In experiments on CrCoP (Pnma), a = 5.765, b = 3.552, c = 6.682 Å (cell quoted from ICSD 622489, on the paper's own axes). DFT-PBEsol predicts that CrCoP in Pnma, #62 has an a of 5.618 angstrom, a lattice constant b of 3.485 angstrom, a unit-cell edge length c of 6.561 angstrom, a ρ_calc of 7.338 g/cm³, an avg. NN distance rNN of 2.218 angstrom and a shortest interatomic distance d_min of 2.160 angstrom.
DFT-PBEsol gives the (10-10) surface plane of ZrNiGa in P-62m, #189 (17.7 Å film) a theoretical band gap of 0.00 eV.